At the r²SCANh level, Au1 Li3 O1 (space group Pm-3m) shows a calculated least direct gap of 1.57 eV, a calculated band gap with spin-orbit coupling of 0.97 eV, a density of 6.44 g/cm³ and an energy above competing phases of 147 meV/atom.
At the r²SCAN+rVV10 level, Cl2 I3 Ta1 (space group P-1) shows a calculated band gap of 1.45 eV.
At the r²SCAN+rVV10 level, Eu1 K1 Li2 Te4 (space group I4mm) shows a calculated band gap of 0.00 eV.
According to r²SCAN+rVV10, Na5 Te3 (space group I4/m) has a volume of 33.5 Å³/atom.
At the hybrid DFT (HSE06) level, Hf1 Li1 O4 Sc1 (space group P2/m) shows a magnetic moment of 0.00 μB/atom.
According to DFT (PBE), FeBe4Si (space group F-43m) has a shear modulus of 154 GPa and a Young's modulus of 358 GPa.
At the r²SCAN+rVV10 level, Li1 Lu2 Rb1 S4 (space group R-3m) shows a magnetic moment of 0.00 μB/atom.
According to DFT (r2SCAN), half-Heusler ScNiBi has a density of 8.67 g/cm³, an energy above competing phases of -142 meV/atom and a cohesive energy of 4.36 eV/atom.
At the r²SCAN+U level, CrVO4 (space group Cmmm) shows a magnetic moment of 0.50 μB/atom.
According to DFT (r2SCAN), Fe1 Mo2 O8 Rb1 (space group P-3m1) has a volume of 17.5 Å³/atom.
At the r²SCAN+U level, NaMn4O8 (space group C2/m) shows a volume of 12.6 Å³/atom.
At the r²SCAN0 level, MgGeO3 ilmenite shows a calculated band gap of 7.53 eV. As measured, MgGeO3 (Pbca) has an optical gap of 5.68 eV (polycrystal, 295 K, diffuse reflectance).